Calculated properties

Cu2C3S3 (space group #2) was studied in DFT (r2SCAN), where its mass density equals 3.65 g/cc, its energy relative to competing phases equals 177 meV/atom, its cohesive energy (E_coh) equals 4.91 eV per atom and its electronic DOS g(EF) equals 0.14 per eV per atom.
The (110) surface of SnNa8Sb4 (space group #227) was studied in r2SCAN+rVV10, where its E_surf equals 0.4 J m⁻².
Within hybrid DFT (HSE06), V3O5 (space group #13) is found to have a V/N of 10 Å³ per atom. Measurements on it find a volume of 10.24 Å³/atom (diffraction).
Within r2SCAN+rVV10, CdI2-type HfS2 is found to have a shear modulus G of 27 GPa and a Young's modulus E of 66 GPa.
MgHg3Te4 (space group P-43m) was studied in SCAN, where its computed E_gap equals 0.0 eV.
The (105) surface of Ta2Cu (space group I4/mmm) was studied in DFT (r2SCAN), where its E_surf equals 2.5 J m⁻².
Within DFT (r2SCAN), the dilute limit of P doping in PtCo7 (space group #225) is found to have a solution energy of P of -0.11 eV, an enthalpy of dissolution per P atom at saturation of 1.26 eV and a relaxation volume of the P solute of 0.1 Å³.
Within evGW0 from r2SCAN, InHgPSe (space group #160) is found to have a smallest direct gap from eigenvalue self-consistent GW0 of 0.57 eV.
Within DFT (r2SCAN), Al4Fe (space group #229) is found to have a magnetization M of 0.4 μB/atom.
Sr2CuF6 (space group Cmce) was studied in r2SCAN+rVV10, where its V/N equals 15 Å³ per atom. In the lab, Sr2CuF6 (Cmce) shows a volume of 14.88 Å³/atom (diffraction).
ordered Ta0.4Nb0.6 (space group #69) was studied in DFT (r2SCAN), where its mass density equals 11.79 g/cc, its energy relative to competing phases equals 3 meV/atom, its cohesive energy (E_coh) equals 7.04 eV per atom and its electronic DOS g(EF) equals 1.34 per eV per atom.
Within PBE0, Zn7NiHf8F48 (space group R-3) (remark: the magnetic order is undecided) is found to have a magnetization M of 0.0 μB/atom.
Within DFT (PBEsol), Zr5Pb3 (space group P63/mcm) is found to have a V/N of 23 Å³ per atom. As measured, it has a volume of 23.04 Å³/atom (diffraction).
LiVMoO6 (space group Cm) was studied in G0W0@r2SCAN, where its computed Eg^QP (G₀W₀) equals 4.60 eV.
Within DFT (r2SCAN), Al4RuMn3 (space group #51) is found to have an average vacancy-set energy of 0.91 eV.
Within hybrid DFT (HSE06), Bi8Ni8YPr7 (space group #216) (remark: 4f moments left out) is found to have a magnetization M of 0.0 μB/atom.